Computed values

When ScPtPdIn (F-43m) (-1.2% biaxial strain in the (111) plane) is calculated with MACE-MPA-0 (machine-learned potential) (remark: without LO-TO splitting), the highest optical phonon frequency at Γ is 196 cm-1.
When Ti3Ru (Cmcm) is calculated with MACE-MPA-0 (machine-learned potential) (remark: without LO-TO splitting), the highest optical phonon frequency at Γ is 260 cm-1.
Experiment gives CdZn5Se6 (alloy, F-43m) a band gap of 2.43 eV (295 K, free-exciton photoluminescence). We ran DFT-PBEsol on tetragonal CdZn5Se6 (P-4m2) and found that its calculated band gap is 1.0 eV.
We ran DFT-HSE06 on CoNiAl2 (Cm) (remark: doubtful: it includes the strain energy of another functional's geometry) and found that its E_f is -0.4 eV/atom.
We ran DFT-HSE06 on K2SnH6 (P-3m1) and found that its lowest zone-centre optic mode frequency (negative when imaginary) is 86.90 cm-1.
We ran DFT-r2SCAN on hexagonal Ta2Si (P63/mmc) and found that its DOS near E_F (about ±0.2 eV) is 0.684 states/eV per atom, its Drude plasma energy ħω_p averaged over directions is 5.104 eV, its ħω_p,ab is 5.028 eV, its bare c-axis plasma frequency ω_p,c is 5.253 eV, its directionally averaged resistivity–mean free path product is 9.728 10⁻¹⁶ Ω m² and its basal-plane ρλ is 9.349 10⁻¹⁶ Ω m².
We ran DFT-PBEsol on orthorhombic HfSc3Ni2 (Fmm2) and found that its calculated band gap is 0.0 eV.
When monoclinic In2Ga4Sb5P (Cm) is calculated with DFT-r2SCAN, the average distance d_avg from P to the 4 nearest atoms is 2.499 Å and the average distance d_avg from Sb to the 4 nearest atoms is 2.707 Å.
When monoclinic BeMn4Se2Te3 (Cm) is calculated with DFT-r2SCAN (remark: not the ground state), the E_f is -0.7 eV/atom.
We ran DFT-r2SCAN on orthorhombic In3SbSe2 (Fmmm) and found that its calculated band gap is 0.0 eV.
We ran DFT-PBEsol on CdSnAsSb (I212121) and found that its E_f is 0.0 eV/atom.
When unstrained Ba2OTe (P4/nmm) is measured, the band gap is 2.93 eV (single crystal, optical absorption edge). When tetragonal Ba2OTe (P4/nmm) (under +1.5% shear between [001] and [100]) is calculated with DFT-HSE06, the calculated direct gap E_g,dir is 2.645 eV.
When tetragonal Zn3S2Se (I-4m2) (biaxial ε_∥ = -0.5%, (100) plane) is calculated with DFT (LDA), the calculated band gap is 1.5 eV.
We ran HSE12s on NiPdZn2As2 (P-4m2) (+0.75% uniaxial strain along [100]) and found that its calculated band gap is 0.0 eV.
When monoclinic BaMnSO (P21/m) (biaxial ε_∥ = +2%, (010) plane) is calculated with LDA+U, the largest on-site spin moment is 4.464 μ_B.
We ran r2SCAN+rVV10 on tetragonal ordered Hf1.5Zr0.5Pd (P4mm) and found that its average volume per atom is 19 Å3/atom.